According to vdW-DF3-opt2, ordered InTe0.5Se0.5 (Cm, No. 8) has a cell volume per atom of 33 Å3/atom. According to SevenNet-0 (machine-learned potential), Na3TaSe2S2 (Fmm2, No. 42) has a cell volume per atom of 31 Å3/atom. At the r2SCAN meta-GGA level, NaCa2AlS4 (I-42m) shows a cell volume per atom of 26 Å3/atom. According to PBEsol+D3, alpha-CaH2 has a cell volume per atom of 11 Å3/atom. Experiment gives CaH2 (Pnma) a volume of 12.25 Å³/atom (150 K, diffraction). At the PET-OMAD-S (machine-learned potential) level, K2Li2STe (P4mm) shows a cell volume per atom of 25 Å3/atom. At the BEEF-vdW level, NaZr2PTe2 (R-3m, No. 166) shows a cell volume per atom of 25 Å3/atom. At the HSE06 hybrid DFT level, ZrAu2 (I4/mmm, No. 139) shows a cell volume per atom of 19 Å3/atom. According to PET-OMat-S (machine-learned potential), double perovskite Ba2ScNbO6 (4 GPa) has a cell volume per atom of 14 Å3/atom. At the HSE12s level, AlCd (P-6m2) (3 + 3 superlattice) shows a cell volume per atom of 20 Å3/atom. According to r2SCAN meta-GGA, Y3Rh2Ag (P4/mmm) (-1.5% biaxial strain in the (001) plane) has a cell volume per atom of 21 Å3/atom. At the DFT-LDA level, CdCN2 (R-3m) shows a cell volume per atom of 13 Å3/atom. When it is measured, the volume is 13.10 Å³/atom (diffraction). According to PET-OMAD-S (machine-learned potential), SbAsBi6 (R3m) has a cell volume per atom of 33 Å3/atom. According to r2SCAN meta-GGA, Mg3Cu3Ge (R-3m) has a cell volume per atom of 16 Å3/atom. According to r2SCAN meta-GGA, ThNF (R-3m, No. 166) (under biaxial strain of +0.75% in the (0001) plane) has a cell volume per atom of 16 Å3/atom. At the PET-MAD-S 1.6 (machine-learned potential) level, alpha-GeTe (R3m) (at 1 GPa) shows a cell volume per atom of 27 Å3/atom. Measurements on GeTe (Fm-3m) at ambient pressure find a volume of 27.27 Å³/atom (diffraction). According to r2SCAN meta-GGA, CaVPt2Sn (I-4m2, No. 119) has a cell volume per atom of 20 Å3/atom.